Computed values

ordered Sn0.5Ge0.125Si0.375 (R3m), In_Sn center (site 1 of 4), 6.25% In doping, +1% biaxial strain in the (0001) plane by DFT-PBEsol → cell parameter a 4.266 Å, lattice constant c 42.23 Å, average distance from the dopant site to its 4 nearest neighbors 2.728 Å, ΔV_atom/V_atom 0.602 %
titanium dioxide (Pnma) by DFT-r2SCAN → calculated lowest direct band-gap energy E_dir 3.761 eV; vs observed: TiO2 (anatase, I41/amd): smallest direct gap = 3.5 eV
alpha-molybdenum disilicide (110) surface (I4/mmm), d_slab = 9.0 Å by DFT-PBEsol → specific surface energy 2.43 J m-2
beta-PtAl by DFT-PBE → average DOS within approximately ±0.2 eV of the Fermi level 0.334 states/eV per atom
InGaAlP3 (P3m1), Sn substituting for In, 1 in 4 by DFT (LDA) → calculated largest Eg near the Fermi energy 0.906 eV, calculated energy gap between occupied and unoccupied states 0.000 eV
Mo3 Si3 W2 (C2/c), Al_Si center (next to 4 Mo, 2 Si and 4 W), substituted fraction x = 1/12 by DFT-PBEsol → average DOS within approximately ±0.4 eV of the Fermi level 0.577 states/eV per atom
ordered Ge0.5Si0.5O2 (Cmmm) by MACE-MPA-0+D3(BJ) (machine-learned potential) → atomic volume 8.7 Å^3/atom
Co3 Cu1 Ni2 Rh2 (Fmm2) by DFT-PBEsol → magnetic moment per atom 1.04 μB/atom
fcc copper (110) surface, d_slab = 10.1 Å by EAM (force field) → specific surface energy 1.41 J m-2; vs observed: Cu (Fm-3m): mean surface energy = 1.72 J/m² (polycrystal)
cubic BaZrO3 (Pm-3m) by DFT-PBEsol → cell parameter a 4.191 Å; vs observed: a = 4.193 Å (cubic perovskite)
Zr2CSn MAX phase (11-20) surface, d_slab = 5.1 Å by DFT-r2SCAN (remark: doubtful: it includes the strain energy of another functional's geometry) → specific surface energy 1.95 J m-2
As1 In3 N2 (100) surface (Imm2), d_slab = 5.6 Å by DFT (LDA) → CBM depth below vacuum 4.53 eV
Ga2 In1 Sc1 Se6 (P-3m1) by DFT-r2SCAN → average DOS within approximately ±0.4 eV of the Fermi level 0.328 states/eV per atom
B1 C5 Li1 (010) surface (Amm2), d_slab = 11.5 Å by RPBE → ionization potential 5.16 eV
Mo2N (R-3m) by DFT-PBEsol → average DOS within approximately ±0.2 eV of the Fermi level 0.574 states/eV per atom, mean Fermi velocity ⟨vF⟩ 4.096 10⁵ m/s
chalcopyrite MgSiN2 (I-42d) by SCAN (remark: doubtful: it includes the strain energy of another functional's geometry) → heat of formation -1.40 eV per atom
lithium cyanamide (100) surface (I4/mmm), d_slab = 7.4 Å by DFT-PBE → ionization potential 4.95 eV
Au1 Pb2 Sn2 (100) surface (Aea2), d_slab = 10.4 Å by DFT-PBEsol → specific surface energy 0.64 J m-2
zinc-blende indium antimonide (110) surface, d_slab = 14.1 Å by r2SCAN+rVV10 (remark: doubtful: it includes the strain energy of another functional's geometry) → specific surface energy 0.54 J m-2
cristobalite silica (001) surface (P4_12_12), d_slab = 8.5 Å by HSE06@PBE → calculated lowest direct band-gap energy E_dir 5.751 eV; vs observed: bulk SiO2 (P42/mnm): optical gap = 8.75 eV (single crystal, 290 K, optical absorption threshold)
Al3 As2 Bi1 (I-4m2) by HSE06@PBE → calculated lowest direct band-gap energy E_dir 1.268 eV
niobium phosphide (110) surface (I4_1md), d_slab = 7.0 Å by DFT-PBE → work function φ 3.90 eV
Bi2 Mg1 Sn1 (R3m) by DFT-r2SCAN → average DOS within approximately ±0.4 eV of the Fermi level 0.208 states/eV per atom
Ag1 In1 Ti2 (P4mm), neutral Ag_In center, 32-atom simulation cell by DFT (LDA) → average DOS within approximately ±0.4 eV of the Fermi level 0.871 states/eV per atom